First-principles data

With GGA-PBEsol, we obtain for CdZnGe2As4 in I-4 (uniaxially strained by -0.8% along [001]) a volume of 23.7 Å³/atom.
Measurements on BiVO4 (I41/amd) find a volume of 14.63 Å³/atom (diffraction). With r²SCAN, we obtain for dreyerite (BiVO4) a volume of 14.4 Å³/atom.